| Crystal | Space group | Theory | Remark | Result | measured |
|---|---|---|---|---|---|
| MnW7S16 | P-6m2 | HSE06+D3 | - | maximum local moment m_max 3.36 μ_B; net magnetization 0.03 T | - |
| Cu2FeSiSe4 | I-42m | r²SCAN | - | maximum local moment m_max 3.28 μ_B; net magnetization 0.00 T; energy by which FM order is favored over the best competing order -15 meV per magnetic atom | - |
| Zr4Co2N | #227 | r²SCAN | - | maximum local moment m_max 1.32 μ_B; net magnetization 0.00 T; spin polarization ratio at the Fermi energy (absolute value) 0.00 %; energy by which FM order is favored over the best competing order -48 meV per magnetic atom | - |
| Hg3Cd8OsSe12 | #1 | r2SCAN+rVV10 | - | maximum local moment m_max 0.90 μ_B; net magnetization 0.00 T; energy by which FM order is favored over the best competing order -19 meV per magnetic atom | - |
| Eu2IrH4 | #139 | r²SCAN | - | maximum local moment m_max 6.78 μ_B; net magnetization 1.65 T; spin polarization ratio at the Fermi energy (absolute value) 58 %; energy by which FM order is favored over the best competing order 27 meV per magnetic atom | - |
| spinel magnesium chromite | - | r2SCAN+rVV10 | - | maximum local moment m_max 2.40 μ_B; net magnetization 0.00 T; energy by which FM order is favored over the best competing order -41 meV per magnetic atom | ordered moment 2.2 μB (spinel, for Cr) |
| Er7Ni2Te2 | #44 | r2SCAN+rVV10 | 4f moments left out; the magnetic order is undecided | maximum local moment m_max 0.02 μ_B; net magnetization 0.02 T; spin polarization ratio at the Fermi energy (absolute value) 8 % | - |
| UN (uranium nitride) | #225 | GGA-PBEsol | - | maximum local moment m_max 0.89 μ_B; net magnetization 0.46 T; spin polarization ratio at the Fermi energy (absolute value) 65 %; energy by which FM order is favored over the best competing order 32 meV per magnetic atom | ordered moment 0.75 μB (NaCl type, for U, 0 K, neutron diffraction) |
| FePd2Pt2 | #12 | r²SCAN | - | maximum local moment m_max 3.51 μ_B; net magnetization 0.75 T; spin polarization ratio at the Fermi energy (absolute value) 68 %; energy by which FM order is favored over the best competing order 62 meV per magnetic atom | - |
| RuCu3Si8P12 | P1 | r²SCAN | - | maximum local moment m_max 0.27 μ_B; net magnetization 0.00 T; energy by which FM order is favored over the best competing order -28 meV per magnetic atom | - |
| Sc3ZrO6 | #206 | r2SCAN+rVV10 | - | maximum local moment m_max 0.24 μ_B; net magnetization 0.00 T; energy by which FM order is favored over the best competing order -10 meV per magnetic atom | - |
| Zn7Be8PdS16 | P1 | r²SCAN | the magnetic order is undecided | maximum local moment m_max 0.82 μ_B; net magnetization 0.04 T; energy by which FM order is favored over the best competing order -4 meV per magnetic atom | - |
| CuAlOTe | #129 | r²SCAN | - | maximum local moment m_max 0.07 μ_B; net magnetization 0.09 T; spin polarization ratio at the Fermi energy (absolute value) 37 % | - |
| HfCrSi | #62 | r²SCAN | - | maximum local moment m_max 2.52 μ_B; net magnetization 0.00 T; spin polarization ratio at the Fermi energy (absolute value) 0.00 %; energy by which FM order is favored over the best competing order -218 meV per magnetic atom | - |
| Tb2Er3Si4 | #14 | r²SCAN | 4f moments left out; the magnetic order is undecided | maximum local moment m_max 0.07 μ_B; net magnetization 0.05 T; spin polarization ratio at the Fermi energy (absolute value) 6 %; energy by which FM order is favored over the best competing order 2 meV per magnetic atom | - |
| Y6C3I2 | #12 | r²SCAN | - | maximum local moment m_max 0.05 μ_B; net magnetization 0.00 T; spin polarization ratio at the Fermi energy (absolute value) 0.00 %; energy by which FM order is favored over the best competing order -8 meV per magnetic atom | - |
| ZrTi2Ge | #63 | r2SCAN+rVV10 | - | maximum local moment m_max 0.60 μ_B; net magnetization 0.00 T; spin polarization ratio at the Fermi energy (absolute value) 0.00 %; energy by which FM order is favored over the best competing order -11 meV per magnetic atom | - |
| MnSnI4 | C2/m | r2SCAN+U | - | maximum local moment m_max 4.65 μ_B; net magnetization 0.00 T; energy by which FM order is favored over the best competing order -1 meV per magnetic atom | - |
| MnRhGe | #46 | r²SCAN | - | maximum local moment m_max 3.93 μ_B; spin polarization ratio at the Fermi energy (absolute value) 36 %; energy by which FM order is favored over the best competing order 51 meV per magnetic atom | - |
| Cu12AuO4(PO4)3 | #8 | r²SCAN | the magnetic order is undecided | maximum local moment m_max 0.43 μ_B; net magnetization 0.12 T; energy by which FM order is favored over the best competing order 0.0 meV per magnetic atom | - |
| Co8InO4(PO4)3F4 | P1 | r2SCAN+U | - | maximum local moment m_max 2.85 μ_B; net magnetization 0.00 T; energy by which FM order is favored over the best competing order -29 meV per magnetic atom | - |
| Ta6MoFe | #200 | r²SCAN | - | maximum local moment m_max 2.56 μ_B; net magnetization 0.00 T; spin polarization ratio at the Fermi energy (absolute value) 0.00 %; energy by which FM order is favored over the best competing order -184 meV per magnetic atom | - |
| CuMgV2O7 | #13 | r²SCAN | - | maximum local moment m_max 0.66 μ_B; net magnetization 0.00 T; energy by which FM order is favored over the best competing order -8 meV per magnetic atom | - |
| AgHf14ZrO32 | P1 | PBE0 | the magnetic order is undecided | maximum local moment m_max 0.51 μ_B; net magnetization 0.02 T | - |
| Os3Ir | #225 | r²SCAN | - | maximum local moment m_max 0.66 μ_B; net magnetization 0.11 T; spin polarization ratio at the Fermi energy (absolute value) 53 %; energy by which FM order is favored over the best competing order 20 meV per magnetic atom | - |
| CrTiSe4 | #10 | r²SCAN | - | maximum local moment m_max 2.65 μ_B; net magnetization 0.21 T; spin polarization ratio at the Fermi energy (absolute value) 51 %; energy by which FM order is favored over the best competing order 8 meV per magnetic atom | - |
| Cu9Ta16O48 | #69 | r²SCAN | the magnetic order is undecided | maximum local moment m_max 0.64 μ_B; net magnetization 0.10 T; spin polarization ratio at the Fermi energy (absolute value) 100 %; energy by which FM order is favored over the best competing order 2 meV per magnetic atom | - |
| NiZr2S4 | #12 | r²SCAN | - | maximum local moment m_max 0.80 μ_B; net magnetization 0.00 T; spin polarization ratio at the Fermi energy (absolute value) 0.00 %; energy by which FM order is favored over the best competing order -22 meV per magnetic atom | - |
| VSi2O6 | #15 | r2SCAN+U | the magnetic order is undecided | maximum local moment m_max 0.79 μ_B; net magnetization 0.11 T; energy by which FM order is favored over the best competing order 0.0 meV per magnetic atom | - |
| Ca8Ge7AsO24 | #2 | r2SCANh | - | maximum local moment m_max 0.18 μ_B; net magnetization 0.03 T | - |
| MnMo7S16 | #38 | r2SCAN+rVV10 | the magnetic order is undecided | maximum local moment m_max 1.82 μ_B; net magnetization 0.03 T; energy by which FM order is favored over the best competing order 0.0 meV per magnetic atom | - |
| Ni2MnGa | I4/mmm | r²SCAN | - | maximum local moment m_max 3.63 μ_B; net magnetization 1.15 T; spin polarization ratio at the Fermi energy (absolute value) 0.00 %; energy by which FM order is favored over the best competing order 57 meV per magnetic atom | Ni2MnGa (14M martensite): saturation magnetisation 0.603 T (nominal composition); Ni2MnGa (phase not stated): ordered moment 2.8 μB (for Mn, 100 K, polarised neutron diffraction) |